Calculated properties

BiMgNa (#129) / DFT-PBEsol (remark: without LO-TO splitting) / highest optical phonon frequency at Γ 261 cm⁻¹
A15 V3Si (Pm-3n), -0.5% biaxial strain in the (111) plane / PET-MAD-S 1.6 (machine-learned potential) (remark: without LO-TO splitting) / highest optical phonon frequency at Γ 366 cm⁻¹
titanium orthosilicate (#65), uniaxial strain ε = +1.5% along [001] / DFT-PBEsol (remark: without LO-TO splitting) / highest optical phonon frequency at Γ 845 cm⁻¹
fluorite-type strontium fluoride, ε_biax = -1% in the (110) plane / DFT-PBEsol (remark: without LO-TO splitting) / highest optical phonon frequency at Γ 295 cm⁻¹ [measured: unstrained SrF2 (fluorite, Fm-3m): highest zone-centre phonon = 383 cm⁻¹ (300 K)]
Al2CoRu (#225) / DFT-PBE (remark: without LO-TO splitting) / highest optical phonon frequency at Γ 343 cm⁻¹
Sc2Ge2Te5 (P-3m1), -2% biaxial strain in the (0001) plane / DFT (LDA) (remark: without LO-TO splitting) / highest optical phonon frequency at Γ 259 cm⁻¹
B2 cobalt aluminide (#221) / SevenNet-l3i5 (machine-learned potential) (remark: without LO-TO splitting) / highest optical phonon frequency at Γ 299 cm⁻¹
CuVCl2F (#10) / PET-OMat-S (machine-learned potential) (remark: not the ground state; without LO-TO splitting) / highest optical phonon frequency at Γ 512 cm⁻¹
α-quartz SiO2 (P3221), +2% biaxial strain in the (0001) plane / BKS (force field) (remark: without LO-TO splitting) / highest optical phonon frequency at Γ 1227 cm⁻¹ [measured: unstrained SiO2 (P3221): highest zone-centre phonon = 1157 cm⁻¹ (1.5 K, infrared reflectivity fit)]
ZnCdS2 (#156), fixed CdZnSe2 cell / MACE-MPA-0 (machine-learned potential) (remark: without LO-TO splitting) / highest optical phonon frequency at Γ 244 cm⁻¹
Sn2GeSi5 (#160) / GFN1-xTB (tight binding) (remark: without LO-TO splitting) / highest optical phonon frequency at Γ 496 cm⁻¹
ZnTlMg2 (#216) / DFT-PBE (remark: without LO-TO splitting) / highest optical phonon frequency at Γ 194 cm⁻¹
Al9Ta2Ti (#69), +1.5% biaxial (001) strain at constant perpendicular cell length / DFT-PBEsol (remark: without LO-TO splitting) / highest optical phonon frequency at Γ 358 cm⁻¹
Hf2Ag2O5 (#123) / MACE-MPA-0 (machine-learned potential) (remark: without LO-TO splitting) / highest optical phonon frequency at Γ 755 cm⁻¹
1T-platinum diselenide (#164), ε_biax = +1.6% in the (0001) plane / PBE+D3(BJ) (remark: without LO-TO splitting) / highest optical phonon frequency at Γ 212 cm⁻¹
MoSeTe, two-dimensional crystal / SevenNet-l3i5 (machine-learned potential) (remark: without LO-TO splitting) / highest optical phonon frequency at Γ 314 cm⁻¹
Fe3Co2Mn (P4/mmm) / PET-OMat-S (machine-learned potential) (remark: without LO-TO splitting) / highest optical phonon frequency at Γ 287 cm⁻¹
HfCuNaN2 (#115) / DFT-PBEsol (remark: without LO-TO splitting) / highest optical phonon frequency at Γ 518 cm⁻¹
cubic indium nitride / DFT-PBE (remark: without LO-TO splitting) / highest optical phonon frequency at Γ 432 cm⁻¹ [measured: InN (F-43m): highest zone-centre phonon = 457 cm⁻¹ (film, Raman scattering)]
HgZnSeTe (#160), fixed CdHgSeTe cell / DFT-PBE (remark: without LO-TO splitting) / highest optical phonon frequency at Γ 140 cm⁻¹
YSc4BN6 (P4mm) / MACE-MPA-0 (machine-learned potential) (remark: without LO-TO splitting) / highest optical phonon frequency at Γ 1020 cm⁻¹
CdCl2 (R-3m), +1.5% shear strain between [1-100] and [0001] / optB88-vdW (remark: without LO-TO splitting) / highest optical phonon frequency at Γ 225 cm⁻¹
Pb3S2Se (P-3m1), +1.5% uniaxial strain along [0001], other dimensions held / SevenNet-0 (machine-learned potential) (remark: without LO-TO splitting) / highest optical phonon frequency at Γ 217 cm⁻¹
MoAsBr (#160), under 1 GPa / r2SCAN+rVV10 (remark: without LO-TO splitting) / highest optical phonon frequency at Γ 317 cm⁻¹